DFT results

When C₂₀H₁₈ (C2, no. 5) (+1.2% biaxial strain in the (001) plane) is calculated with rVV10, the volume is 8.8 Å³ per atom. Experiment gives unstrained C20H18 (C2) a volume of 9.16 Å³/atom (130 K, diffraction).
We ran HISS on BaPdGa (P2₁/c, no. 14) and found that its volume is 27.7 Å³ per atom.
When Li2ThBi2 (P-3m1) (at 3 GPa) is calculated with HSE06, the volume is 26.4 Å³ per atom.
When NiRhPdGa (F4̄3m, no. 216) (-2% biaxial strain in the (001) plane) is calculated with PET-OMat-S (machine-learned potential), the volume is 13.6 Å³ per atom.
We ran PET-MAD-S 1.6+D3(BJ) (machine-learned potential) on POI₃ (Pmn2₁, no. 31) (+1.5% uniaxial strain along [001]) and found that its volume is 37.2 Å³ per atom.
We ran CHGNet 0.3.0 (machine-learned potential) on 1:2 ordered perovskite Ba₃NiNb₂O₉ (-2.25% uniaxial strain along [11-20]) and found that its volume is 14.0 Å³ per atom.
We ran SOGGA on In₄Al₃As₆Sb (R3m, no. 160) and found that its volume is 26.5 Å³ per atom.
We ran r2SCAN on Sb₄SSe₅ (C2/m, no. 12) (-2.4% biaxial strain in the (001) plane) and found that its volume is 28.3 Å³ per atom.